Within BEEF-vdW, on RPBE's structures, a (110)-oriented L21 Au2InY surface is found to have an E_ads(H) from BEEF-vdW of 0.11 eV, an E_ads(S) from BEEF-vdW of -1.92 eV and an E_ads(H) − E_ads(S) (BEEF-vdW) of 2.03 eV.

Ni(HCO3)2 (Pbca, orthorhombic) was studied in r2SCAN+U, where its bulk modulus equals 43 GPa.

body-centered cubic Ag3O4P was studied in r2SCAN, where its V/N equals 14 Å^3/atom. Experiment gives it a volume of 13.68 Å³/atom (diffraction).

GaNiZn (P4/nmm, tetragonal) was studied in r2SCAN, where its crystal density equals 8.39 g/cm3, its cohesive energy per atom equals 3.18 eV/atom and its density of states at the Fermi level equals 0.326 per eV per atom.

RbS4TiV (Cm, monoclinic) was studied in r2SCAN, where its maximum on-site magnetic moment equals 1.59 μB, its magnetisation μ0M equals 0.00 T and its energy of the lowest non-ferromagnetic order relative to the ferromagnetic state equals -7 meV per magnetic atom.

Within PBEsol, PtSiS (Pca21) is found to have a modulus of rigidity of 89 GPa and a Young modulus of 227 GPa.

Br6GeZn (C2/c, monoclinic) was studied in r2SCAN, where its calculated E_gap equals 3.5 eV.

Within r2SCAN+rVV10, SnV2I6 (P-31m) is found to have a modulus of rigidity of 15 GPa and a Young modulus of 40 GPa.

Bi4Pb3Pd3 (I4/m, tetragonal) was studied in r2SCAN+rVV10, where its net magnetic moment μ equals 0.0 Bohr magnetons per atom.

The point defect H(i) in InLiMg4O6 (P4/nmm, tetragonal) was studied in the study of a defect in DD-RSH-CAM (with r2SCAN+rVV10's lattice and size correction), where its DD-RSH-CAM donor ionization energy of interstitial hydrogen (level below EC) equals 0.70 eV, its DD-RSH-CAM acceptor transition level of the defect relative to the valence band maximum equals 5.46 eV, its deepest defect level from the nearest band edge (DD-RSH-CAM) equals 0.70 eV and its E_f(H_i⁺) at the VBM (DD-RSH-CAM, relative to H2 gas) equals -2.30 eV.

a (110)-oriented NbOsTa2W6 surface (P4/mmm, tetragonal) was studied in r2SCAN, where its surface energy per unit area equals 3.2 J m-2.

N4Ti2W (Cmmm, orthorhombic) was studied in r2SCAN, where its net magnetic moment μ equals 0.0 Bohr magnetons per atom.